{"formula": "TaVS5", "sg": "Pmm2", "xc": "PET-MAD-S 1.6 (machine-learned potential)", "K0 [GPa]": 16}
{"formula": "TiAlN2", "sg": "P4/mmm", "xc": "DFT-PBEsol", "K0 [GPa]": 274}
{"formula": "HfZr3O8", "sg": "R-3m", "xc": "SevenNet-0 (machine-learned potential)", "K0 [GPa]": 229}
{"formula": "L12 NbRu3", "sg": "Pm-3m", "xc": "DFT-PBE", "K0 [GPa]": 270}
{"formula": "WMo", "sg": "Cmmm", "xc": "revPBE", "K0 [GPa]": 283}
{"formula": "SiGe9", "sg": "Imm2", "xc": "PET-OMat-S (machine-learned potential)", "K0 [GPa]": 58}
{"formula": "MgCdHgS3", "sg": "P3m1", "xc": "r2SCAN+rVV10", "K0 [GPa]": 62}
{"formula": "YScN2", "sg": "Cm", "xc": "PET-OMat-S (machine-learned potential)", "K0 [GPa]": 169}
{"formula": "L12 LaSn3", "xc": "DFT (r2SCAN)", "K0 [GPa]": 60, "experiment": "bulk modulus 51.5 GPa (295 K, from elastic constants of the neutron phonon dispersion)"}
{"formula": "Y3Si2Br", "sg": "P-3m1", "xc": "PET-OMAD-S (machine-learned potential)", "K0 [GPa]": 44}
{"formula": "W2SSe3", "sg": "P-3m1", "xc": "GFN1-xTB (tight binding)", "K0 [GPa]": 57}
{"formula": "Cr2CO", "sg": "R-3m", "xc": "PET-OMat-S (machine-learned potential)", "remark": "not the ground state", "K0 [GPa]": 143}